{"compound": "Rb2BeMnO4", "space_group": "C2, no. 5", "method": "DFT-PBE", "largest local moment [μ_B]": 2.20, "μ0M [T]": 0.30, "ferromagnetic stabilization energy relative to the lowest competing magnetic order [meV per magnetic atom]": 18}
{"compound": "VP2O7", "space_group": "P2_1, no. 4", "method": "r2SCAN+U", "largest local moment [μ_B]": 0.83, "μ0M [T]": 0.10, "ferromagnetic stabilization energy relative to the lowest competing magnetic order [meV per magnetic atom]": 1}
{"compound": "CsFeVSe4", "space_group": "I-4", "method": "DFT-r2SCAN", "largest local moment [μ_B]": 3.29, "μ0M [T]": 0.00, "ferromagnetic stabilization energy relative to the lowest competing magnetic order [meV per magnetic atom]": -10.6}
{"compound": "CuMnF4", "space_group": "Pc", "method": "r2SCAN+U", "largest local moment [μ_B]": 4.21, "μ0M [T]": 0.67, "ferromagnetic stabilization energy relative to the lowest competing magnetic order [meV per magnetic atom]": -39}
{"compound": "Gd2Os2O11", "space_group": "I4/mmm, no. 139", "method": "DFT-r2SCAN", "largest local moment [μ_B]": 6.90, "μ0M [T]": 0.00, "ferromagnetic stabilization energy relative to the lowest competing magnetic order [meV per magnetic atom]": -2}
{"compound": "MnO", "space_group": "Amm2, no. 38", "method": "r2SCAN+U", "largest local moment [μ_B]": 4.19, "μ0M [T]": 0.00, "ferromagnetic stabilization energy relative to the lowest competing magnetic order [meV per magnetic atom]": -141, "observed": "MnO (rock-salt, Fm-3m): ordered moment 4.7 μB (for Mn)"}
{"compound": "KCuFeF6", "space_group": "Cc, no. 9", "method": "DFT-HSE06", "largest local moment [μ_B]": 4.08, "μ0M [T]": 0.00, "ferromagnetic stabilization energy relative to the lowest competing magnetic order [meV per magnetic atom]": -36}
{"compound": "FeNiBe6", "space_group": "Pmmm, no. 47", "method": "DFT-r2SCAN", "largest local moment [μ_B]": 1.21, "μ0M [T]": 0.00, "Fermi-level spin polarization magnitude [%]": 0.0, "ferromagnetic stabilization energy relative to the lowest competing magnetic order [meV per magnetic atom]": -59.4}
{"compound": "MoFeGe3", "space_group": "P-4c2", "method": "DFT-r2SCAN", "largest local moment [μ_B]": 2.36, "μ0M [T]": 0.29, "Fermi-level spin polarization magnitude [%]": 99, "ferromagnetic stabilization energy relative to the lowest competing magnetic order [meV per magnetic atom]": 59}
{"compound": "CaYAs", "space_group": "Pnma, no. 62", "method": "DFT-PBE", "largest local moment [μ_B]": 0.51, "μ0M [T]": 0.28, "Fermi-level spin polarization magnitude [%]": 44, "ferromagnetic stabilization energy relative to the lowest competing magnetic order [meV per magnetic atom]": 33}
{"compound": "Mn2NiAl", "space_group": "I-4m2, no. 119", "method": "r2SCAN+rVV10", "largest local moment [μ_B]": 3.48, "μ0M [T]": 0.21, "Fermi-level spin polarization magnitude [%]": 23, "ferromagnetic stabilization energy relative to the lowest competing magnetic order [meV per magnetic atom]": -187.7}
{"compound": "TlLa2MnS5", "space_group": "I4/mcm, no. 140", "method": "DFT-r2SCAN", "largest local moment [μ_B]": 3.59, "μ0M [T]": 0.21, "Fermi-level spin polarization magnitude [%]": 100, "ferromagnetic stabilization energy relative to the lowest competing magnetic order [meV per magnetic atom]": 11}
{"compound": "RbBiFe2O5", "space_group": "P2/c, no. 13", "method": "r2SCAN+U", "largest local moment [μ_B]": 3.68, "μ0M [T]": 0.00, "ferromagnetic stabilization energy relative to the lowest competing magnetic order [meV per magnetic atom]": -270}
{"compound": "TiTcO4", "space_group": "Cmmm, no. 65", "method": "r2SCAN+U", "largest local moment [μ_B]": 1.62, "μ0M [T]": 0.00, "ferromagnetic stabilization energy relative to the lowest competing magnetic order [meV per magnetic atom]": -89}
{"compound": "CrB3O6", "space_group": "P6_3/m, no. 176", "method": "r2SCAN+U", "largest local moment [μ_B]": 2.42, "μ0M [T]": 0.00, "ferromagnetic stabilization energy relative to the lowest competing magnetic order [meV per magnetic atom]": -74}
{"compound": "Ta2CoNi2", "space_group": "I4/mmm, no. 139", "method": "DFT-r2SCAN", "largest local moment [μ_B]": 1.68, "μ0M [T]": 0.00, "Fermi-level spin polarization magnitude [%]": 0.0, "ferromagnetic stabilization energy relative to the lowest competing magnetic order [meV per magnetic atom]": -21.4}
{"compound": "Pb2FeVO6", "space_group": "P4/mmm, no. 123", "method": "r2SCAN+U", "largest local moment [μ_B]": 3.83, "μ0M [T]": 0.00, "Fermi-level spin polarization magnitude [%]": 0.0, "ferromagnetic stabilization energy relative to the lowest competing magnetic order [meV per magnetic atom]": -227}
{"compound": "Na2NiTiO4", "space_group": "Pmma, no. 51", "method": "DFT-r2SCAN", "largest local moment [μ_B]": 1.59, "μ0M [T]": 0.00, "ferromagnetic stabilization energy relative to the lowest competing magnetic order [meV per magnetic atom]": -60}
{"compound": "CaFe4O6", "space_group": "Cmcm, no. 63", "method": "r2SCAN+U", "remark": "the magnetic order is undecided", "largest local moment [μ_B]": 3.88, "μ0M [T]": 0.00, "ferromagnetic stabilization energy relative to the lowest competing magnetic order [meV per magnetic atom]": -84}
{"compound": "Cr3Te4", "space_group": "R-3m, no. 166", "method": "r2SCAN+rVV10", "remark": "the magnetic order is undecided", "largest local moment [μ_B]": 3.66, "μ0M [T]": 0.66, "Fermi-level spin polarization magnitude [%]": 97, "ferromagnetic stabilization energy relative to the lowest competing magnetic order [meV per magnetic atom]": 1, "observed": "Cr3Te4 (monoclinic, C2/m): ordered moment 2.68 μB (single crystal, for Cr, 3 K, field-dependent magnetization M(H)), saturation moment per atom 0.986 μB"}
{"compound": "VOF", "space_group": "Fddd, no. 70", "method": "DFT-PBE", "largest local moment [μ_B]": 1.58, "μ0M [T]": 0.75, "Fermi-level spin polarization magnitude [%]": 100, "ferromagnetic stabilization energy relative to the lowest competing magnetic order [meV per magnetic atom]": 51}
{"compound": "AgFeOBr2", "space_group": "Pca2_1, no. 29", "method": "r2SCAN+U+rVV10", "largest local moment [μ_B]": 3.72, "μ0M [T]": 0.00, "ferromagnetic stabilization energy relative to the lowest competing magnetic order [meV per magnetic atom]": -176.2}
{"compound": "Fe3AlGe2", "space_group": "P6/mmm, no. 191", "method": "DFT-r2SCAN", "largest local moment [μ_B]": 2.28, "μ0M [T]": 0.00, "Fermi-level spin polarization magnitude [%]": 0.0, "ferromagnetic stabilization energy relative to the lowest competing magnetic order [meV per magnetic atom]": -5}
{"compound": "Fe3CrO6", "space_group": "R3, no. 146", "method": "r2SCAN+U", "largest local moment [μ_B]": 3.91, "μ0M [T]": 0.23, "ferromagnetic stabilization energy relative to the lowest competing magnetic order [meV per magnetic atom]": -194}